compound & space group & system & functional & result & measured \\
\hline
CsCl-type cesium bromide & Pm$\bar{3}$m & in the unit cell of CsAu & GW (G0W0@PBE) & calculated lowest direct band-gap energy E$_{dir}$ 6.606 eV & unstrained CsBr (Pm-3m): band gap = 7.5 eV (mean value) \\
BiNbLi$_2$O$_6$ & R$\bar{3}$ & uniaxially strained by +1.5% along [0001] & PBE0@PBE & calculated lowest direct band-gap energy E$_{dir}$ 3.927 eV & - \\
spinel CdCr2S4 & Fd-3m & - & LDA (VWN) & largest atomic spin magnetic moment 2.818 Bohr magnetons & ordered moment = 3 μB (normal cubic spinel, single crystal, for Cr, 2 K, SQUID magnetometry) \\
Ru4GeSi3 & R3 & - & r2SCAN meta-GGA & formation energy from the elements -0.5 eV/atom & - \\
SnZnO$_2$ & P4mm & - & MACE-MPA-0+D3(BJ) (machine-learned potential) & c$_{11}$ 101.2 GPa; c$_{12}$ 63.90 GPa; c$_{13}$ 6.47 GPa; c$_{33}$ 17.63 GPa; c$_{44}$ -1.99 GPa & - \\
D023 hafnium trialuminide & - & - & r2SCAN meta-GGA & volume per atom 17 Å³/atom & - \\
ZnCdMg$_2$O$_4$ & R3m & - & DFT (PBE) & cell parameter a 3.103 Å; lattice constant c 30.89 Å; mass per unit volume 5.616 g/cm3; avg. NN distance r$_{NN}$ 2.174 Å; shortest O–X distance (X in the first shell) 2.131 Å; first-shell O bond distance (max.) 2.360 Å & - \\
SnZnAg$_2$Te$_4$ & Aem2 & - & SevenNet-0 (machine-learned potential) & S-wave velocity of the polycrystalline material 1.101 km s⁻¹; θ$_D$^el 115.2 K & - \\